SbSBr (antimony sulfide bromide) [Pnma, #62], biaxially strained by +2.4% in the (100) plane / PBE0@PBE / computed minimum direct band gap: 3.125 eV [expt.: unstrained SbSBr (SbSI type, Pnma): band gap = 2.22 eV]
O3-NaScO2, uniaxial [0001] strain of +1.2% / PBE / softest optical mode frequency at q = 0 (negative if unstable): 152.5 cm^-1
w-boron nitride [P63mc, #186], [1-100], [11-20] shear strain component = +2.25% / non-SCC DFTB (tight binding) / computed minimum direct band gap: 8.579 eV [expt.: BN (hexagonal (layered), P63/mmc): smallest direct gap = 6.42 eV (film, 300 K, photocurrent excitation spectroscopy)]
CdCl2 (cadmium(II) chloride) [P-3m1, #164] / SevenNet-l3i5+D3(BJ) (machine-learned potential) / cell volume per atom: 24.8 Å³/atom [expt.: CdCl2 (R-3m): volume = 24.94 Å³/atom (diffraction)]
delafossite AgTaN2 / TPSS / orientationally averaged effective hole mass (harmonic average): 0.330 m_e
Ruddlesden-Popper Ba2PbO4 [I4/mmm], +1.8% shear strain between [001] and [110] / PBE (remark: without LO-TO splitting) / highest Γ-point phonon frequency: 519 cm^-1
GeO2 (germanium oxide) [I4/m, #87] / LDA / computed minimum direct band gap: 2.623 eV [expt.: GeO2 (rutile, P42/mnm): band gap = 4.68 eV (10 K, optical absorption)]
Nb2BAs [P63/mmc] / MACE-MPA-0 (machine-learned potential) / cell volume per atom: 14.8 Å³/atom
TiSi (titanium monosilicide) [Cmmm, #65], under uniaxial strain of -2.4% in the [001] direction, other dimensions fixed / PBE (remark: doubtful) / strain energy: 7.766 meV per atom
VHfCN [P4/mmm, #123], with the lattice vectors of TiHfCN / r²SCAN (remark: doubtful) / magnetic moment: 0.41 Bohr magnetons per atom
TlSbSTe [Pmm2] / rVV10 / cell volume per atom: 29.7 Å³/atom
MgZnO2 [Cm, #8], uniaxial [100] strain of +2% / HSE06@PBE / computed minimum direct band gap: 3.581 eV [expt.: MgZnO2 (alloy, P63mc): band gap = 4.5 eV (film)]
BaPbZr2O6 [Cm, #8] / HSE06@PBE / computed band gap: 5.06 eV
LaSc2S4Br [P4/mmm, #123] / MACE-MPA-0 (machine-learned potential) / bulk modulus K: 53 GPa
ZrSnS4, sheet, +2% uniaxial strain in its plane, at right angles to a shortest lattice vector / PBEsol / EA: 6.37 eV
MgZn5O6 [P31m], -2.25% biaxial strain in the (0001) plane, other dimensions held / SevenNet-l3i5+D3(BJ) (machine-learned potential) / strain energy: 12.23 meV per atom / mean in-plane stress σ_∥ (positive = tensile): -7.520 GPa